DFT results

Task: estimate the AM05 result for NaKSeO$_4$ (#164).
Answer: V/N 15.9 Å³/atom

Q: What does SevenNet-l3i5 (machine-learned potential) give for AlGaNP (#26) ((001) biaxial strain, ε$_∥$ = +1.5%, ε$_⊥$ = 0)?
A: The E$_{strained}$ − E$_{unstrained}$ is 3.445 meV per atom and the direction-averaged in-plane stress σ$_{ip}$ (positive for tension) is 2.349 GPa.

Q: What does SCAN give for Hf$_3$Ge$_3$Si$_6$N$_{16}$ (#1)?
A: The theoretical lowest direct bandgap is 3.363 eV.

Q: What does MACE-MPA-0 (machine-learned potential) give for Ag2CuIn (P3m1)?
A: The V/N is 18.3 Å³/atom.

Q: What does PBE give for MnW$_2$C$_2$ (#127)?
A: The formation enthalpy is 0.34 eV atom⁻¹.

Q: What does r2SCAN give for CrAg$_2$LiO$_3$ (#136)?
A: The largest local spin magnetic moment μ$_{spin}$ is 2.850 μ_B.

Q: What does rVV10 give for AsI$_3$ (#148) (pressure: 1 GPa)?
A: The theoretical energy band gap is 1.91 eV.
As measured, AsI3 (R-3) at ambient pressure has a band gap of 2.54 eV (single crystal, linear extrapolation to 0 K).

Task: estimate the PBE+D3(BJ) result for β-InSe.
Answer: V/N 29.4 Å³/atom

Q: What does PBE give for Fe$_2$GeN$_4$ (#227)?
A: The density of electronic states g(E) within roughly 0.4 eV on either side of the Fermi level is 0.398 states/eV per atom, the spin polarization near the Fermi level is -72.22 % and the largest local spin magnetic moment μ$_{spin}$ is 1.763 μ_B.

Task: estimate the LDA result for In$_3$Ni$_4$Si$_3$ (#6).
Answer: density of electronic states g(E) within roughly 0.2 eV on either side of the Fermi level 0.430 states/eV per atom

Q: What does PBE+D3(BJ) give for PdS$_2$ (#61) ((001) biaxial strain, ε$_∥$ = +2%, ε$_⊥$ = 0) (remark: doubtful)?
A: The E$_{strained}$ − E$_{unstrained}$ is 10.53 meV per atom.

Task: estimate the BKS (force field) result for SiO$_2$ (#64) (ε = +1.5% along [010], all other strain components zero).
Answer: E$_{strained}$ − E$_{unstrained}$ 2.644 meV per atom and stress along the uniaxial loading direction (positive for tension) 3.245 GPa

Task: estimate the revPBE result for Al$_5$GaSb$_6$ (#156).
Answer: theoretical lowest direct bandgap 0.644 eV

Task: estimate the PBEsol result for ZnK₄AsP (R3m) ([112̄0] axis strained uniaxially by +1.5%).
Answer: V/N 34.8 Å³/atom

Task: estimate the optB88-vdW result for L12 Ag$_3$Mg (#221) (biaxial ε$_∥$ = +0.5%, (001) plane).
Answer: density of electronic states g(E) within roughly 0.2 eV on either side of the Fermi level 0.282 states/eV per atom, Fermi velocity averaged over the Fermi surface 13.15 10⁵ m/s, E$_{strained}$ − E$_{unstrained}$ 0.319 meV per atom and direction-averaged in-plane stress σ$_{ip}$ (positive for tension) 0.527 GPa

Task: estimate the PET-OMat-S (machine-learned potential) result for Ni$_5$Pt$_6$Mn (#123).
Answer: lowest zone-center optical phonon frequency (negative if imaginary) 37.85 cm⁻¹

Task: estimate the PBE result for ordered Ga$_{0.2}$Al$_{0.8}$As (#82).
Answer: formation enthalpy -0.46 eV atom⁻¹

Q: What does SevenNet-l3i5 (machine-learned potential) give for InAgAu$_2$ (#187)?
A: The V/N is 19.5 Å³/atom.

Task: estimate the PBE result for MoPt2 (Immm) (-1.2% biaxial strain in the (001) plane).
Answer: cell parameter a 2.746 Å, lattice parameter b 3.925 Å, c-axis length 8.429 Å, mass density 17.77 g cm⁻³, average nearest-neighbor distance ⟨d$_{NN}$⟩ 2.745 Å and min. Pt–1NN distance 2.744 Å
Experimentally, MoPt2 (Immm) has a = 2.748, b = 3.915, c = 8.238 Å (diffraction, on the paper's own axes).

Task: estimate the PBE result for spinel Co$_3$S$_4$ (biaxial ε$_∥$ = -0.75%, (110) plane).
Answer: mass density 5.096 g cm⁻³, average nearest-neighbor distance ⟨d$_{NN}$⟩ 2.158 Å, min. Co–1NN distance 2.120 Å, largest Co–ligand distance in the first coordination shell 2.253 Å and strain perpendicular to the (110) plane 0.755 %
Experimentally, unstrained Co3S4 (linneite, cubic, Fd-3m) has a density of 4.86 g/cm³.

Task: estimate the optB88-vdW result for AuAgSr$_2$Sb$_2$ (#187) (remark: doubtful).
Answer: density of electronic states g(E) within roughly 0.2 eV on either side of the Fermi level 0.032 states/eV per atom

Q: What does r2SCAN+D3(BJ) give for Ga3PAs2 (I-4m2)?
A: The V/N is 21.8 Å³/atom.

Q: What does PBEsol give for PtHfS$_4$ (#10) ((001) biaxial strain, ε$_∥$ = +1.6%, ε$_⊥$ = 0) (remark: doubtful: the k-points may have missed a band edge, or a crossing of bands)?
A: The conduction-band effective mass is 0.44 m_0.

Task: estimate the PBE result for Al$_2$InP$_3$ (#156) (pressure: 4 GPa).
Answer: relative volume change -4.755 %

Q: What does r2SCAN give for NdS (#225)?
A: The V/N is 24.1 Å³/atom.
When it is measured, the volume is 23.03 Å³/atom (diffraction).

Q: What does rev-vdW-DF2 give for SnCuS$_2$ (#99)?
A: The density of electronic states g(E) within roughly 0.2 eV on either side of the Fermi level is 0.358 states/eV per atom and the Fermi velocity averaged over the Fermi surface is 5.895 10⁵ m/s.

Task: estimate the PBE result for Al$_3$Cu (#221).
Answer: V/N 15.2 Å³/atom

Q: What does PBE give for B$_2$NP (#156) (remark: without LO-TO splitting)?
A: The top zone-centre optical mode is 953 cm⁻¹.

Q: What does PBEsol+D3(BJ) give for w-BN (P63mc)?
A: The lowest zone-center optical phonon frequency (negative if imaginary) is 469.3 cm⁻¹ and the one-third of the trace of the high-frequency dielectric tensor is 4.625.
As measured, BN (phase not stated) has an electronic permittivity of 4.5.

Q: What does PBEsol give for ordered Cd$_{0.375}$Zn$_{0.625}$S (#156)?
A: The conduction-band effective mass is 0.15 m_0.

Q: What does PBEsol give for CeC3O6H3 (R3m) (+2% biaxial strain in the (0001) plane, other dimensions held)?
A: The average nearest-neighbor distance ⟨d$_{NN}$⟩ is 1.295 Å, the min. C–1NN distance is 1.114 Å and the largest C–ligand distance in the first coordination shell is 1.114 Å.

Task: estimate the PBE result for BiTl$_2$SbTe$_4$ (#12) (ε = +1.5% along [100], all other strain components zero).
Answer: average nearest-neighbor distance ⟨d$_{NN}$⟩ 3.208 Å, min. Sb–1NN distance 3.115 Å and largest Sb–ligand distance in the first coordination shell 3.122 Å